compound  space group  theory  remark  ω_max(Γ) [cm^-1]  experiment
tetragonal Cu2 S4 Sn1 Zn1  I4̄, No. 82  DFT-r2SCAN  without LO-TO splitting  344  highest zone-centre phonon 352 cm⁻¹ (single crystal, polarised Raman scattering)